{"compound": "Rb2LiNiO4", "space_group": "I-4, #82", "method": "r2SCAN", "total magnetic moment per atom [Bohr magnetons per atom]": 0.00}
{"compound": "NiSnF4", "space_group": "Fdd2, #43", "method": "r²SCAN+U", "average volume per atom [A^3/atom]": 14.0}
{"compound": "MnNi3Be2", "space_group": "Cmmm, #65", "method": "r2SCAN", "volumetric mass density [g/cc]": 6.88, "signed distance to the hull of all other phases (positive above) [meV per atom]": 111, "atomization energy per atom [eV atom⁻¹]": 4.43, "total density of states (TDOS) at EF [per eV per atom]": 0.31}
{"compound": "Pd2P2O7", "space_group": "C2/m, #12", "method": "r2SCAN", "total magnetic moment per atom [Bohr magnetons per atom]": 0.00}
{"compound": "NaSiBO4", "space_group": "I-4", "method": "r2SCAN", "ΔHf [eV atom⁻¹]": -2.67}
{"compound": "LiMnCo4Si2", "space_group": "I4_1/amd, #141", "method": "r2SCAN", "volumetric mass density [g/cc]": 7.04, "signed distance to the hull of all other phases (positive above) [meV per atom]": 39, "atomization energy per atom [eV atom⁻¹]": 4.48, "total density of states (TDOS) at EF [per eV per atom]": 0.52}
{"compound": "KBaBr3", "space_group": "R-3", "method": "r²SCAN+rVV10", "ΔHf [eV atom⁻¹]": -2.24}
{"compound": "SrAl2O4", "space_group": "Ama2, #40", "method": "r2SCAN", "computed band gap [eV]": 4.52, "experiment": "SrAl2O4 (P21): optical gap = 6.5 eV (onset of fundamental absorption in VUV spectra)"}
{"compound": "Pb2Mn7O9", "space_group": "Imm2, #44", "method": "r²SCAN+U", "ΔHf [eV atom⁻¹]": -1.79}
{"compound": "Sc2Fe3Co", "space_group": "P6_3/mmc, #194", "method": "PBE", "ΔHf [eV atom⁻¹]": -0.29}
{"compound": "ZrH3", "space_group": "Pm-3n, #223", "method": "PBE", "ΔHf [eV atom⁻¹]": -0.35}
{"compound": "MgIr5Zn2B2", "space_group": "Cmmm, #65", "method": "r2SCAN", "ΔHf [eV atom⁻¹]": -0.37}
{"compound": "RbPO3", "space_group": "Cmcm, #63", "method": "r2SCAN", "total magnetic moment per atom [Bohr magnetons per atom]": 0.00}
{"compound": "Ti2MnAl", "space_group": "F-43m", "method": "PBEsol", "largest local moment [Bohr magnetons]": 2.11, "volume magnetization μ0M [T]": 0.00, "absolute value of the spin polarization at EF [%]": 99}
{"compound": "SrRh2Sb2", "space_group": "P4/nmm, #129", "method": "r2SCAN", "average volume per atom [A^3/atom]": 22.1}
{"compound": "PTeO3F3", "space_group": "Cc", "method": "r2SCAN", "average volume per atom [A^3/atom]": 15.6}